DFT results

[r²SCAN+rVV10] Zn5Rh3 (space group Pnma): atomic volume = 13 Å^3/atom
[HSE06 hybrid DFT] BiAuSrBa (space group F-43m): calculated band gap = 0.7 eV
[r²SCAN+rVV10] PtBaAs2 (space group Cmcm): ΔHf = -1.0 eV per atom
[r2SCAN meta-GGA] VFeCoO4 (space group Cm) (remark: the magnetic order is undecided): maximum magnetic moment on an individual atom = 3.71 μB, Js = 0.00 T, energetic preference for ferromagnetism over the lowest-lying alternative ordering = -156 meV per magnetic atom
[r2SCAN meta-GGA] Al2ReW (space group P4mm): rigidity modulus = 155.9 GPa, Young's modulus E = 378 GPa
[r2SCAN meta-GGA] o-hafnium oxide (space group Pca21), non-spin-polarized: atomic volume = 11 Å^3/atom [measured: HfO2 (P21/c): volume 11.53 Å³/atom (diffraction)]
[HSE06 hybrid DFT] Sr2Li11N5 (space group Cmmm): calculated band gap = 1.7 eV
[DFT-LDA] NbCuLiO4 (space group C2/c): ΔHf = -2.2 eV per atom
[r²SCAN+rVV10] lithium perchlorate (space group R-3): ΔHf = -0.7 eV per atom [measured: LiClO4 (Pnma): formation enthalpy -92 kcal/mol]
[r2SCAN meta-GGA] CoTaSi (space group P-62m), non-spin-polarized: atomic volume = 13 Å^3/atom
[DFT (PBE)] Cu2CaO4 (space group I41/a), non-spin-polarized: atomic volume = 11 Å^3/atom
[r2SCAN meta-GGA] PaLi2F7 (space group R3m): net magnetic moment μ = 0.0 μ_B/atom